| compound | space group | measured | method | remark | result |
|---|---|---|---|---|---|
| K3(BH4)Cl2 | I-4m2 | - | r2SCAN+rVV10 | - | heat of formation -1.19 eV/atom |
| PdBr2F | Immm | - | r2SCAN, from the optical spectrum | - | free-carrier plasma energy 3.26 eV |
| monoclinic SnGaZnP3 | No. 9 | - | HSE06 | - | cell volume per atom 22.0 Å³/atom |
| orthorhombic BiSeI | No. 59 | BiSeI (Pnma): highest zone-centre phonon = 181 cm⁻¹ (film, Raman) | r2SCAN+rVV10 | without LO-TO splitting | highest phonon wavenumber at q = 0 (without LO–TO splitting) 147 cm^-1 |
| Sm4O4Se3 | Amm2 | - | r²SCAN | - | optical permittivity ε_opt 7.50; frequency of the lowest Γ-point optical mode 49 cm^-1; maximum zone-center phonon frequency with LO-TO splitting 532 cm^-1; mean polar phonon frequency 79 cm^-1 |
| tetragonal PdGe3P4 | No. 121 | - | a learned potential, quasi-harmonic to first order, on a structure that the potential relaxed and DFT didn't | - | αL (directional avg., 300 K, ML potential) 6.1 ppm/K; mean linear thermal expansion coefficient from 300 to 1000 K predicted by a machine-learning potential 7.0 ppm/K; mean Grüneisen constant at 300 K using a machine-learned force field 0.89; thermal pressure coefficient at 300 K from a machine-learning potential 1.64 MPa/K; αa(300 K) from a machine-learned interatomic potential 6.6 ppm/K; MLIP-predicted axial thermal expansion coefficient αb at 300 K 6.6 ppm/K |
| LiCuAl2 | Cmmm | - | r²SCAN | - | magnetization M 0.00 μB per atom |
| trigonal GaNH2 | No. 156 | - | r2SCAN+D4 | - | volumetric mass density 3.51 g/cm^3; energy above the convex hull of competing phases -2 meV atom⁻¹ |
| trigonal LaPbSbO6 | No. 149 | - | r²SCAN | - | cell volume per atom 14.9 Å³/atom |
| orthorhombic ZnMgO2 | No. 26 | - | HSE06 | - | magnetization M 0.00 μB per atom |
| tetragonal Ag2RbPS4 | No. 121 | - | DD-r2SCANH with spin-orbit coupling | - | calculated band gap 2.79 eV |
| ScMgRuAg2 | I4mm | - | r²SCAN | - | volumetric mass density 7.44 g/cm^3; cohesive energy per atom 3.81 eV/atom; N(EF) 0.346 per eV per atom |
| ScTi2N3 | Immm | - | phonons alone in PBEsol, at 300 K | - | electron λ_mfp(300 K) 5.7 nm |
| triclinic Hg3Ge3Si5O17 | No. 1 | - | r2SCAN with independent particles and HSE06's gap | - | high-frequency dielectric constant ε∞ in the independent-particle approximation 3.07; variation of the optical absorption onset with polarisation 1.62 eV; theoretical maximum solar cell efficiency for a film 500 nm thick 2.7 %; α(589 nm) 0.00 per μm |
| rhombohedral TlLiO2 | No. 166 | - | r²SCAN | - | cell volume per atom 11.9 Å³/atom |
| tetragonal Pb2BaBrF5 | No. 129 | - | HSE06 | - | calculated band gap 4.33 eV |
| orthorhombic Sn3Ir2Rh | No. 38 | - | r²SCAN | - | calculated band gap 0.00 eV |
| orthorhombic BiLiO2 | No. 72 | - | r2SCAN+D4 | - | calculated band gap 2.62 eV |
| Li2Th3As2O4 | I4/mmm | - | r²SCAN | - | cell volume per atom 16.8 Å³/atom |
| trigonal MnLiSe2 | No. 164 | - | r²SCAN | - | Fermi velocity (RMS average) 3.61 10⁵ m/s; difference in squared plasma frequency (majority spin minus minority spin) 7.4 eV² |
| rhombohedral Hg2Ni3S2 | No. 166 | - | PBEsol | - | phonon-limited temperature coefficient of resistivity α (300 K) 0.37 % per K |
| trigonal ZrGe2O6 | No. 162 | - | r²SCAN | - | low-frequency dielectric constant 20.5 |
| monoclinic VSr2N3 | No. 15 | - | r²SCAN | - | cell volume per atom 16.0 Å³/atom |
| triclinic Hf3GeO8 | No. 1 | - | r²SCAN | - | optical permittivity ε_opt 4.45; frequency of the lowest Γ-point optical mode 80 cm^-1; maximum zone-center phonon frequency with LO-TO splitting 801 cm^-1; mean polar phonon frequency 241 cm^-1 |
| LaTe | P63/mmc | - | r2SCAN+rVV10 | - | magnetization M 0.00 μB per atom |
| orthorhombic SbOCl | No. 62 | SbOCl (P21/c): volume = 22.66 Å³/atom (diffraction) | r2SCAN+D4 | - | cell volume per atom 23.4 Å³/atom |
| ScTiTaO6 | C2/m | - | PBEsol | - | low-frequency dielectric constant 58.0 |
| cubic AlGaAu | No. 216 | - | PBEsol | - | volumetric mass density 8.94 g/cm^3; N(EF) 0.29 per eV per atom |
| orthorhombic Cd2Pd | No. 62 | - | r²SCAN | - | volumetric mass density 10.09 g/cm^3; energy above the convex hull of competing phases 5 meV atom⁻¹; cohesive energy per atom 2.41 eV/atom; N(EF) 0.26 per eV per atom |
| LiCl3 | Pnma | - | r²SCAN | - | cell volume per atom 26.1 Å³/atom |
| HgBO2 | C2 | - | HSE06 | - | calculated smallest direct band-gap energy Eg,dir 4.50 eV |
| monoclinic Cs2SbI2Cl3 | No. 8 | - | r²SCAN | - | magnetization M 0.00 μB per atom |